Computed values

orthorhombic W<sub>4</sub>IrRh<sub>3</sub> in Fmm2 was studied in PET-OMat-S (machine-learned potential), where its atomic volume equals 15 Å^3/atom.
rhombohedral NaNdO<sub>2</sub> in R-3m (under 9 GPa pressure) was studied in DFT-r2SCAN, where its magnetization M equals 0.8 μB per atom.
cubic FeIn<sub>4</sub> in Im-3m was studied in HSEsol (remark: doubtful), where its Hill-averaged Poisson ratio equals 0.272, its polycrystalline longitudinal sound velocity equals 3.727 km/s, its shear sound speed (polycrystalline) equals 2.086 km/s and its Debye temperature from elastic constants equals 241.5 K.
tetragonal bismuth oxide bromide was studied in M05, where its computed lowest direct bandgap equals 4.622 eV. Measurements on it find a smallest direct gap of 3.0 eV (293 K, optical absorption).
Within HSE06+D3, orthorhombic tellurium trioxide (TeO<sub>3</sub>) in Ama2 is found to have a computed energy gap of 2.6 eV. As measured, TeO3 (VF3-type rhombohedral (phase I, beta-TeO3), R-3c) has a band gap of 3.25 eV (powder).
Within DFT-r2SCAN, tetragonal Zr<sub>2</sub>Ti<sub>2</sub>BiSb in I4mm is found to have an atomic volume of 21 Å^3/atom.
Within DFT-HSE06, trigonal Cd<sub>3</sub>Zn<sub>3</sub>Se<sub>5</sub>Te in P3m1 ((0001) biaxial strain, ε = -0.8%) is found to have an electron effective mass m* of 0.12 m₀.
MnHg3Se4 in P-43m was studied in DFT-HSE06, where its magnetization M equals 0.6 μB per atom.